First-principles data

| Crystal | Space group | System | Theory | Remark | Result | observed |
|---|---|---|---|---|---|---|
| monoclinic ScSeF | C2/m | - | rev-vdW-DF2 | - | computed E_g (direct) 1.606 eV | - |
| tetragonal UBi₂ | P4/nmm | - | DFT-PBEsol | not the ground state | atomic volume 28.5 A^3/atom | volume = 29.33 Å³/atom (diffraction) |
| cubic HfTa | Pm3̄m | -2.25% biaxial strain in the (001) plane | DFT (LDA) | - | atomic volume 18.6 A^3/atom | - |
| tetragonal PdTl₆ | P4/mmm | on the lattice of PdIn6 | LDA+SOC | - | DOS within ~0.2 eV of E_F 0.457 states/eV per atom | - |